Simulation summary

WSiC2 (No. 156); PET-OMat-S (machine-learned potential) (remark: without LO-TO splitting); ω_max(Γ) 834 cm-1
Ba2LaTaO6 (No. 148), +4.5% (0001) biaxial strain; PET-OMAD-S (machine-learned potential) (remark: without LO-TO splitting); ω_max(Γ) 694 cm-1
CsAgCl2 (Cmcm); PBEsol (remark: without LO-TO splitting); ω_max(Γ) 222 cm-1
ordered Ge0.25Si0.75 (No. 160), at 2 GPa; PET-OMAD-S (machine-learned potential) (remark: without LO-TO splitting); ω_max(Γ) 501 cm-1 [observed: Ge0.25Si0.75 (diamond-type random alloy, Fd-3m): highest zone-centre phonon 502 cm⁻¹ (film, 300 K, Raman scattering)]
InBP2 (P-4m2); PBEsol (remark: without LO-TO splitting); ω_max(Γ) 637 cm-1
Fe2Co3Au3 (P4mm); PET-OMat-S (machine-learned potential) (remark: without LO-TO splitting); ω_max(Γ) 231 cm-1
NaMgHCl2 (No. 10); SevenNet-0+D3(BJ) (machine-learned potential) (remark: without LO-TO splitting); ω_max(Γ) 1958 cm-1
ordered Sc0.5Al0.5N (No. 156); SevenNet-0 (machine-learned potential) (remark: without LO-TO splitting); ω_max(Γ) 683 cm-1
ordered InAs0.8Sb0.2 (No. 160); GFN1-xTB (tight binding) (remark: without LO-TO splitting); ω_max(Γ) 232 cm-1
hcp Sc (No. 194), at 4.5 GPa; PET-OMat-S (machine-learned potential) (remark: without LO-TO splitting); ω_max(Γ) 254 cm-1 [observed: Sc (P63/mmc) at ambient pressure: highest zone-centre phonon 230.5 cm⁻¹ (inelastic neutron scattering)]
2H-Si, uniaxial strain ε = +0.5% along [1-100]; LDA (remark: without LO-TO splitting); ω_max(Γ) 514 cm-1 [observed: unstrained Si (4-layer polytype, P63/mmc): highest zone-centre phonon 516 cm⁻¹ (powder, Raman at room temperature)]
InAlPSb (R3m); MACE-MPA-0+D3(BJ) (machine-learned potential) (remark: without LO-TO splitting); ω_max(Γ) 428 cm-1
ordered Zr0.5Ti0.5WSi2 (No. 25); SevenNet-0 (machine-learned potential) (remark: without LO-TO splitting); ω_max(Γ) 435 cm-1
ordered Mo0.5W0.5Co2 (No. 187); EAM (force field) (remark: without LO-TO splitting); ω_max(Γ) 413 cm-1
ordered AlSb0.25As0.5P0.25 (No. 111); GFN1-xTB (tight binding) (remark: without LO-TO splitting); ω_max(Γ) 392 cm-1
4H-Ge, -3% (10-10) biaxial strain; PBEsol (remark: doubtful: the k-mesh, or the interpolation on it, may be too coarse; without LO-TO splitting); ω_max(Γ) 308 cm-1 [observed: unstrained Ge (Fd-3m): highest zone-centre phonon 301 cm⁻¹ (Raman spectroscopy)]